DFT results

With the Hubbard-I limit (on PBEsol, with multiplets scaled to measurement), we obtain for Ce3Ta2N6 (I4/mmm) a valence of the f ion in the Hubbard-I limit of 3 and a Hubbard-I excitation energy for fⁿ → fⁿ⁺¹ + valence-band hole of 5.2 eV.

Calculations on SmTe₂Tl (R-3m) with the Hubbard-I limit (on PBEsol, with multiplets scaled to measurement) yield a valence of the f ion in the Hubbard-I limit of 3 and a Hubbard-I excitation energy for fⁿ → fⁿ⁺¹ + valence-band hole of 1.4 eV.

With the Hubbard-I limit (on PBEsol, with multiplets scaled to measurement), we obtain for B₂EuO₆Zr (R-3c) a valence of the f ion in the Hubbard-I limit of 2.

Calculations on LiEuF3 (R-3c) with the Hubbard-I limit (on PBEsol, with multiplets scaled to measurement) yield a valence of the f ion in the Hubbard-I limit of 2.

With the Hubbard-I limit (on PBEsol, with multiplets scaled to measurement), we obtain for S₂Tb (P2₁/c) a valence of the f ion in the Hubbard-I limit of 3 and a Hubbard-I excitation energy for fⁿ → fⁿ⁺¹ + valence-band hole of 4.5 eV.

With the Hubbard-I limit (on PBEsol, with multiplets scaled to measurement), we obtain for DyIn₃Rh₄ (Im-3m) a valence of the f ion in the Hubbard-I limit of 3 and a Hubbard-I excitation energy for fⁿ → fⁿ⁺¹ + valence-band hole of 2.8 eV.

With the Hubbard-I limit (on PBEsol, with multiplets scaled to measurement), we obtain for RbSmTe₂ (R-3m) a valence of the f ion in the Hubbard-I limit of 3 and a Hubbard-I excitation energy for fⁿ → fⁿ⁺¹ + valence-band hole of 1.6 eV.

With the Hubbard-I limit (on PBEsol, with multiplets scaled to measurement), we obtain for EuIrAl2 (Cmcm) a valence of the f ion in the Hubbard-I limit of 2.

Calculations on B₆Ce₅Fe₂ (R-3m) with the Hubbard-I limit (on PBEsol, with multiplets scaled to measurement) yield a valence of the f ion in the Hubbard-I limit of 3 and a Hubbard-I excitation energy for fⁿ → fⁿ⁺¹ + valence-band hole of 3.3 eV.

With the Hubbard-I limit (on PBEsol, with multiplets scaled to measurement), we obtain for Mg₃OsSm₂ (P4/mmm) a valence of the f ion in the Hubbard-I limit of 3 and a Hubbard-I excitation energy for fⁿ → fⁿ⁺¹ + valence-band hole of 1.3 eV.

Calculations on Ho2S3 (R-3c) with the Hubbard-I limit (on PBEsol, with multiplets scaled to measurement) yield a valence of the f ion in the Hubbard-I limit of 3 and a Hubbard-I excitation energy for fⁿ → fⁿ⁺¹ + valence-band hole of 4.1 eV.

With the Hubbard-I limit (on PBEsol, with multiplets scaled to measurement), we obtain for EuO₄S (Cmcm) a valence of the f ion in the Hubbard-I limit of 2.

Calculations on Cu₄La₁₃Mg₄Sm₃ (R3m) with the Hubbard-I limit (on PBEsol, with multiplets scaled to measurement) yield a valence of the f ion in the Hubbard-I limit of 3 and a Hubbard-I excitation energy for fⁿ → fⁿ⁺¹ + valence-band hole of 0.5 eV.

With the Hubbard-I limit (on PBEsol, with multiplets scaled to measurement), we obtain for double perovskite Ba₂O₆PrTa (C2/m) a valence of the f ion in the Hubbard-I limit of 3 and a Hubbard-I excitation energy for fⁿ → fⁿ⁺¹ + valence-band hole of 5.6 eV.

Calculations on Ge₂Ir₂Np (P4/nmm) with the Hubbard-I limit (on PBEsol, with multiplets scaled as the lanthanides' are) yield a valence of the f ion in the Hubbard-I limit of 3 and a Hubbard-I excitation energy for fⁿ → fⁿ⁺¹ + valence-band hole of 3.6 eV.

Calculations on PaOs2Si2 (I4/mmm) with the Hubbard-I limit (on PBEsol, with multiplets scaled as the lanthanides' are) yield a valence of the f ion in the Hubbard-I limit of 4 and a Hubbard-I excitation energy for fⁿ → fⁿ⁺¹ + valence-band hole of 2.1 eV.

Calculations on Eu₂Se₄Si (P2₁) with the Hubbard-I limit (on PBEsol, with multiplets scaled to measurement) yield a valence of the f ion in the Hubbard-I limit of 2.

Calculations on AsO₄Yb (Cmcm) with the Hubbard-I limit (on PBEsol, with multiplets scaled to measurement) yield a valence of the f ion in the Hubbard-I limit of 3 and a Hubbard-I excitation energy for fⁿ → fⁿ⁺¹ + valence-band hole of 4.1 eV.

Calculations on YbAu (Pnma) with the Hubbard-I limit (on PBEsol, with multiplets scaled to measurement) yield a valence of the f ion in the Hubbard-I limit of 2.

With the Hubbard-I limit (on PBEsol, with multiplets scaled to measurement), we obtain for M-type O₄TaYb a valence of the f ion in the Hubbard-I limit of 3 and a Hubbard-I excitation energy for fⁿ → fⁿ⁺¹ + valence-band hole of 4.1 eV.

Calculations on CoEu₂N₂Rh (Pmmm) with the Hubbard-I limit (on PBEsol, with multiplets scaled to measurement) yield a valence of the f ion in the Hubbard-I limit of 3 and a Hubbard-I excitation energy for fⁿ → fⁿ⁺¹ + valence-band hole of 0.3 eV.

Calculations on filled skutterudite CeRu₄Sb₁₂ with the Hubbard-I limit (on PBEsol, with multiplets scaled to measurement) yield a valence of the f ion in the Hubbard-I limit of 3 and a Hubbard-I excitation energy for fⁿ → fⁿ⁺¹ + valence-band hole of 3.0 eV.

Calculations on GdPPt (P-6m2) with the Hubbard-I limit (on PBEsol, with multiplets scaled to measurement) yield a valence of the f ion in the Hubbard-I limit of 3 and a Hubbard-I excitation energy for fⁿ → fⁿ⁺¹ + valence-band hole of 4.8 eV.

With the Hubbard-I limit (on PBEsol, with multiplets scaled to measurement), we obtain for Li₃SmTl₄ (Cmcm) a valence of the f ion in the Hubbard-I limit of 3 and a Hubbard-I excitation energy for fⁿ → fⁿ⁺¹ + valence-band hole of 0.5 eV.

With the Hubbard-I limit (on PBEsol, with multiplets scaled to measurement), we obtain for CEuO₃ (R3m) a valence of the f ion in the Hubbard-I limit of 2.

Calculations on DyLiTe₂ (P2/m) with the Hubbard-I limit (on PBEsol, with multiplets scaled to measurement) yield a valence of the f ion in the Hubbard-I limit of 3 and a Hubbard-I excitation energy for fⁿ → fⁿ⁺¹ + valence-band hole of 2.7 eV.

Calculations on C₂CoPu (Amm2) with the Hubbard-I limit (on PBEsol, with multiplets scaled as the lanthanides' are) yield a valence of the f ion in the Hubbard-I limit of 3 and a Hubbard-I excitation energy for fⁿ → fⁿ⁺¹ + valence-band hole of 2.8 eV.

Calculations on cubic perovskite CsYbF3 (Pm-3m) with the Hubbard-I limit (on PBEsol, with multiplets scaled to measurement) yield a valence of the f ion in the Hubbard-I limit of 2.

Calculations on Mg₅Tl₃Tm (Amm2) with the Hubbard-I limit (on PBEsol, with multiplets scaled to measurement) yield a valence of the f ion in the Hubbard-I limit of 3 and a Hubbard-I excitation energy for fⁿ → fⁿ⁺¹ + valence-band hole of 1.0 eV.

With the Hubbard-I limit (on PBEsol, with multiplets scaled to measurement), we obtain for Au₂Ce₂GeZn (Pmc2₁) a valence of the f ion in the Hubbard-I limit of 3 and a Hubbard-I excitation energy for fⁿ → fⁿ⁺¹ + valence-band hole of 3.6 eV.

Calculations on Co₂PaSi₂ (I4/mmm) with the Hubbard-I limit (on PBEsol, with multiplets scaled as the lanthanides' are) yield a valence of the f ion in the Hubbard-I limit of 4 and a Hubbard-I excitation energy for fⁿ → fⁿ⁺¹ + valence-band hole of 2.3 eV.

With the Hubbard-I limit (on PBEsol, with multiplets scaled as the lanthanides' are), we obtain for C₂RhU₂ (I4/mmm) a valence of the f ion in the Hubbard-I limit of 4 and a Hubbard-I excitation energy for fⁿ → fⁿ⁺¹ + valence-band hole of 1.5 eV.